Benchmark for C20H12N4S4 (C2/c)

Volume. Calculations give 11.16 Å³/atom with PET-MAD-S 1.6+D3(BJ) (machine-learned potential), 11.54 Å³/atom with vdW-DF2, 10.92 Å³/atom with PET-OMat-S+D3(BJ) (machine-learned potential), 11.02 Å³/atom with r2SCAN+D3(BJ)-ATM and 10.91 Å³/atom with r2SCAN+D3(BJ). Measurements give 11.37 Å³/atom (293 K, diffraction).